DFT results

We ran r²SCAN+D3(BJ) on the (110) surface of Zr6C3N2 (space group C2/m) (14.1 Å film) and found that its theoretical band gap is 0.00 eV. When the (101) facet of tetragonal NiCuIn4 (space group P4/mmm, No. 123) (film thickness 10.7 Å) is calculated with PBEsol, the work function is 4.06 eV. When monoclinic SrLu2F8 (space group C2/m, No. 12) is calculated with r²SCAN, the volume is 12.8 Å³/atom. When a neutral Mo vacancy (V_Mo) (site 4 of 4) in cubic Nb3Mo13 (space group Pm-3m, No. 221) (32-atom supercell, Mo-rich conditions) is calculated with HSE06 (remark: doubtful: it includes the strain energy of another functional's geometry), the formation energy is 3.93 eV. We ran PBEsol on hexagonal Ru3Ni (space group P-6m2, No. 187) (remark: without LO-TO splitting) and found that its highest zone-center phonon is 283 cm-1. We ran r²SCAN on CaLaBi6 (space group P4/mmm) and found that its lattice constant a is 4.887 Å and its lattice constant c is 10.42 Å. In experiments on La2ZnRhO6 (P21/c), the volume is 12.50 Å³/atom (diffraction). We ran PBEsol on double perovskite La2ZnRhO6 and found that its volume is 12.2 Å³/atom. When the (10-10) facet of rhombohedral IrCo2NiGa4 (space group R-3m, No. 166) (film thickness 4.7 Å) is calculated with PBEsol, the magnetic moment is 0.08 μB/atom.